DFT results

Experiment gives bulk Ti (P63/mmc) a band gap of 0 eV (a metal, no gap). LDA gives a (10-10)-oriented α-titanium surface (15.1 Å film) a calculated band gap of 0.00 eV. PBE gives the (11-20) surface of InGaAsSb (space group R3m) (6.6 Å film) an electron affinity of 4.55 eV. PBE predicts that the H<sub>i</sub><sup>0</sup> defect in W<sub>3</sub>MoO<sub>12</sub> (space group Pmm2) (32-atom cell, from the pure elements) (remark: doubtful: the cells may differ in a second way, such as a distortion that only some of them made, so their differences needn't come from the stated change) has a defect formation energy of 2.35 eV. In experiments on bulk GeS (Pnma), the smallest direct gap is 1.59 eV (single crystal, 295 K, photoreflectance). HSE06@PBE predicts that a two-dimensional structure of orthorhombic germanium monosulfide (4 layers) has a calculated smallest direct gap of 1.939 eV. HSE06@PBE gives a (110)-oriented zinc-blende SiGe surface (7.8 Å film, hydrogen-capped) an electron affinity of 3.08 eV. Experiment gives SiO2 (amorphous) an electron affinity of 0.9 eV (298 K). PBEsol gives the (010) surface of SiO2 (space group Pna21) (10.6 Å film) an electron affinity of 4.26 eV. LDA predicts that a (010)-oriented K<sub>2</sub>AgTaS<sub>4</sub> surface (space group Fddd) (10.1 Å film) has a calculated smallest direct gap of 1.630 eV. PBE gives the v<sub>Mn</sub><sup>0</sup> defect in L10 MnPd (32-atom cell) a density of states within about 0.4 eV of the Fermi level of 0.493 states/eV per atom, a spin polarisation near the Fermi level of -0.68 %, a net spin moment of the cell of 4.514 μB and a largest spin moment on one atom of 3.899 μB. PBE gives a (001)-oriented Sc<sub>2</sub>AlN<sub>3</sub> surface (space group Immm) (13.7 Å film) an electron affinity of 2.67 eV. PBEsol predicts that Mg3HgS3Se (space group Pm) has a lattice constant a of 6.625 Å, a lattice constant b of 4.107 Å and a lattice constant c of 7.071 Å. HSEsol predicts that a two-dimensional structure of Sb<sub>2</sub>Se<sub>2</sub>Te (space group R-3m) (2 layers) has an electron affinity of 4.73 eV. rev-vdW-DF2 gives Cr<sub>2</sub>SeTe (space group P4mm) a net moment of 0.16 μB/atom. vdW-DF-cx gives the (110) surface of AgPS3 (space group C2/m) (5.7 Å film) an ionization energy of 5.55 eV. PBEsol predicts that Nb2CN (space group Amm2) has a density of states within about 0.4 eV of the Fermi level of 0.501 states/eV per atom. When BP (F-43m) is measured, the band gap is 2.0 eV (zinc blende). HSE06 predicts that zinc-blende boron phosphide (space group F-43m) has a calculated band gap of 2.06 eV. LDA gives the (11-20) surface of Cd2HgSeTe2 (space group P3m1) (4.5 Å film) an ionization energy of 5.54 eV.